When the (100) surface of AgZnVO4 [I-4] (5.1 Å film) is calculated with PBEsol+U, the calculated minimum direct band gap is 2.516 eV.

When an Al-on-B substitution (Al<sub>B</sub>) in Co<sub>2</sub>ZrBSi [I4mm] (1 out of 5) is calculated with HSE06, the density of states within about 0.4 eV of the Fermi energy is 0.287 states/eV per atom.

When a thin (110)-oriented layer of CoIr<sub>2</sub>Ge<sub>4</sub> (≈10-Å-thick layer, indices in the ordered crystal's lattice basis) is calculated with optB88-vdW, the E<sub>vac</sub> − E<sub>F</sub> is 4.85 eV.

When FeCu<sub>2</sub>Ge<sub>3</sub> [Cmmm] is calculated with PBEsol, the cell volume per atom is 14.5 Å3/atom.

When Ti2PtPdGa2 [P-6m2] is calculated with HISS, the density of states within about 0.4 eV of the Fermi energy is 0.442 states/eV per atom.

When Pd2AsSe [P21/c] is calculated with HSE06, the calculated band-gap energy is 0.00 eV.

We ran HSE06 on V<sub>2</sub>SrP<sub>4</sub>O<sub>14</sub> [P-1] and found that its calculated energy gap between occupied and unoccupied states is 3.222 eV and its maximum atom-resolved spin moment is 1.653 Bohr magnetons.

We ran mBEEF on Fe2Ir9Ni [P4/mmm] and found that its density of states within about 0.4 eV of the Fermi energy is 1.103 states/eV per atom.

When the neutral Mg self-interstitial (Mg<sub>i</sub>) in Zn<sub>3</sub>MgSeTe<sub>3</sub> [Cm] (32-atom host supercell, chemical potentials taken from the elemental phases) is calculated with BLYP (remark: doubtful: it includes the strain energy of another functional's geometry), the formation enthalpy is 0.67 eV.

When S substituting for Cl in LiAg3Cl4 [I-42m] (12.5% S) is calculated with TASK, the calculated largest gap near E<sub>F</sub> is 3.110 eV and the calculated energy gap between occupied and unoccupied states is 0.000 eV.

When a neutral Zr-on-Nb antisite in HfZrNb2S8 [C2/m] (24-atom cell, from the pure elements) is calculated with rVV10, the formation enthalpy is -1.63 eV.

We ran HSE06 on a neutral Hf vacancy (V<sub>Hf</sub>) in Zr<sub>6</sub>HfSc [Amm2] (32-atom host supercell, chemical potentials taken from the elemental phases) (remark: doubtful: it includes the strain energy of another functional's geometry) and found that its formation enthalpy is 2.87 eV.

We ran HSE06 on a neutral Ti vacancy in Ti2Ir3Pt3 [Pmmm] (32-atom cell, from the pure elements) (remark: doubtful: it includes the strain energy of another functional's geometry) and found that its formation enthalpy is 5.01 eV.

When neutral interstitial H (H<sub>i</sub>) in Sn<sub>2</sub>Se<sub>3</sub> [Cc] (Se-rich environment, 30 atoms per supercell) is calculated with SCAN+rVV10 (remark: doubtful: it includes the strain energy of another functional's geometry), the formation enthalpy is 0.79 eV.

We ran r2SCAN on Gd2OS2 [P21/c] and found that its cell volume per atom is 20.0 Å3/atom. Measurements on Gd2OS2 (P21/c) find a volume of 19.89 Å³/atom (293 K, diffraction).

We ran TASK on Sn<sub>2</sub>TaBa<sub>3</sub>O<sub>9</sub> [P2/m] (remark: doubtful: the average over energy may be far from the value at the Fermi level itself, and can even change the other way) and found that its density of states within about 0.4 eV of the Fermi energy is 0.125 states/eV per atom.

We ran SevenNet-l3i5 (machine-learned potential) on the (010) surface of La2OS2 [Cmc21] (7.6 Å film) and found that its surface energy is 0.75 J m⁻².

When CuIrCa<sub>4</sub>(001) surface [C2/c] (film 5.3 angstroms in thickness) is calculated with vdW-DF3-opt1 (remark: doubtful), the density of states within about 0.2 eV of the Fermi energy is 0.698 states/eV per atom.

We ran PBEsol on SnCa<sub>4</sub>Te<sub>5</sub> [I4/mmm] (remark: doubtful: the k-mesh, or the interpolation on it, may be too coarse) and found that its photon energy at which the absorption coefficient reaches 10 μm⁻¹ is 1.603 eV, its R at 589 nm is 11.75 % and its optical constant n at 589 nm is 1.797.

We ran MS-PBEl on SrAu2Cu [R-3m] (remark: doubtful: it includes the strain energy of another functional's geometry) and found that its formation energy per atom is -0.47 eV per atom.

When an atomically thin sheet of V<sub>2</sub>MgO<sub>2</sub>F<sub>8</sub> [C2/m] (3 monolayers) is calculated with LDA, the EA is 6.59 eV.

When an atomically thin sheet of MoWSSe<sub>3</sub> [Pm] (1 monolayer) is calculated with LDA (remark: doubtful), the EA is 4.29 eV.

When MnCO3 [P2/c] is calculated with PBEsol (remark: not the ground state), the net spin moment is 1.00 Bohr magnetons per atom.

When a (11-20) film of SrIrNiZn (about 8 Å thick, with Co for the outermost Ir) is calculated with r2SCAN (remark: doubtful), the E<sub>vac</sub> − E<sub>F</sub> is 3.50 eV.